crystal	space group	case	experiment	theory	computed band gap [eV]
AcCuF6	C2/m	at 2.5 GPa	-	r2SCAN meta-GGA	1.95
Cu2O	Pn-3m, no. 224	+3% biaxial strain parallel to (111), zero out-of-plane strain	unstrained Cu2O (cuprite, Pn-3m): band gap 2.1 eV	HSE06 hybrid DFT	1.87
2H-MoTe2	P63/mmc, no. 194	-0.5% [11-20] uniaxial strain	unstrained MoTe2 (2H, P63/mmc): band gap 1.0 eV	optB86b-vdW	0.77
Pb2Cd3SSe4	Imm2	-	-	optB86b-vdW	0.42